Simulation summary

r2SCAN meta-GGA run on B2NP (Pmn21) finished: formation enthalpy = -0.4 eV/atom
GAM run on RuV3N (Pm-3m) finished: formation enthalpy = -0.3 eV/atom
HSE06 hybrid DFT run on BaCuSn3 (I4mm) (remark: doubtful: it includes the strain energy of another functional's geometry) finished: formation enthalpy = -0.4 eV/atom
r2SCAN meta-GGA run on MgPb4S3Se2 (I4mm) finished: formation enthalpy = -0.8 eV/atom
PBEsol+D3(BJ) run on HgCdSTe (Pmm2) (remark: doubtful: it includes the strain energy of another functional's geometry) finished: formation enthalpy = -0.3 eV/atom
DFT-LDA run on Pt3NiSi8 (Pm-3m) finished: formation enthalpy = -0.5 eV/atom
r2SCAN meta-GGA run on AuPd2W3Hf6 (Cmmm) finished: formation enthalpy = -0.3 eV/atom
OFR2 run on AlPtCa (P4/nmm) finished: formation enthalpy = -1.0 eV/atom
optB88-vdW run on AlKCs2Cl6 (Fm-3m) finished: formation enthalpy = -2.2 eV/atom
SOGGA run on GaTlLi2S4 (I-4) (remark: doubtful: it includes the strain energy of another functional's geometry) finished: formation enthalpy = -0.8 eV/atom
WC run on magnesium metavanadate (MgV2O6) (C2/m) (remark: doubtful: it includes the strain energy of another functional's geometry) finished: formation enthalpy = -2.4 eV/atom [lab value: formation enthalpy = -2200 kJ/mol (298 K, Kubaschewski's thermochemical tables)]
r2SCAN meta-GGA run on BiWO4 (Pnc2) finished: formation enthalpy = -1.8 eV/atom
PET-OMat-S (machine-learned potential) run on PdMnHf2 (Fm-3m) finished: formation enthalpy = -0.4 eV/atom
r2SCAN meta-GGA run on InBa3O (Pm-3m) finished: formation enthalpy = -1.4 eV/atom
DFT (PBEsol) run on In3BAsSb3 (R3m) finished: formation enthalpy = 0.2 eV/atom
RPA@r2SCAN run on CaLiBN2 (I-4m2) finished: formation enthalpy = -1.0 eV/atom